AlCoNb [P4122] by r²SCAN → mean E_vac for a set of vacancies 2.65 eV
RuNb3 [Fm-3m], interstitial H atom by r²SCAN (remark: in a cell of 16 atoms) → E_bind (single H interstitial) -0.03 eV, ΔV_rel(H_i) 3.2 Å3
NbLi3O4 [I-42m] by r²SCAN → volume per atom 11.3 Å3/atom; vs experimental value: NbLi3O4 (C2/m): volume = 9.39 Å³/atom (20 K, diffraction)
TaGeAs [Pnma] by r²SCAN → calculated band gap 0.00 eV